Task: estimate the DFT (PBEsol) result for Pt3In [P63/mmc].
Answer: cell volume per atom 16.0 Å3/atom
When Pt3In (Pm-3m) is measured, the volume is 15.86 Å³/atom (diffraction).

Task: estimate the HISS result for NaO2Tb [I41/amd, #141] (-0.5% biaxial strain in the (001) plane).
Answer: cell volume per atom 13.8 Å3/atom